Ta3Nb3Ge2 (space group R32, no. 155); PBEsol; volume 16.7 A^3/atom
Al2CO (space group P-6m2, no. 187); SevenNet-0+D3(BJ) (machine-learned potential) (remark: without LO-TO splitting); highest optical phonon frequency at Γ 759 1/cm
Ga5AlN2P4 (space group Cm, no. 8), uniaxial strain ∥ [010]: -3%, transverse dimensions constant; PBEsol; elastic strain energy 9.271 meV per atom; uniaxial tensile stress (negative in compression) -5.973 GPa
Bi5SbSe4Te5 (space group Cm, no. 8), +1.2% biaxial strain parallel to (001); PBE+D3(BJ); longest center-to-vertex distance in the Sb coordination polyhedron 3.180 Å; perpendicular strain ε_⊥ along the (001) normal -1.353 %
Zr4SSe7 (space group C2, no. 5); PBE; volume 36.0 A^3/atom
PbSe (space group Pm-3m); LDA (VWN) (remark: doubtful); density of electronic states g(E) within roughly 0.4 eV on either side of the Fermi level 0.390 states/eV per atom
ScAl2N3 (space group P6_3mc, no. 186), constrained to the GaAl2N3 lattice; AM05; ⟨ε_∞⟩ 5.495; directionally averaged long-wavelength refractive index 2.344; birefringence Δn (n_e − n_o) -0.015
YPdBi (space group F-43m, no. 216), constrained to the YNiBi lattice; r2SCAN; ν_H 0.323; aggregate compressional wave velocity V_P 4.619 km s⁻¹; polycrystalline shear wave velocity 2.360 km s⁻¹; elastic-constant Debye temperature T_D 279.4 K
CdZnSeTe (space group Pmm2, no. 25), +1% biaxial strain parallel to (001); PET-MAD-S 1.6 (machine-learned potential) (remark: without LO-TO splitting); highest optical phonon frequency at Γ 181 1/cm
WS2 (space group P6_3/mmc, no. 194), uniaxial strain ε = +1.5% along [1-100]; GLLB-SC; hole effective mass (harmonic mean over directions) 0.620 m_0; vs measured: WS2 (single layer, P63/mmc): hole mass = 0.4 m_e (monolayer, film, 110 K, ARPES)
Y4Sb2Te3 (space group P-43m, no. 215); r²SCANh; theoretical energy gap 0.46 eV
InAlSb2 (space group P-4m2, no. 115); PBE+D4; hole effective mass (harmonic mean over directions) 0.087 m_0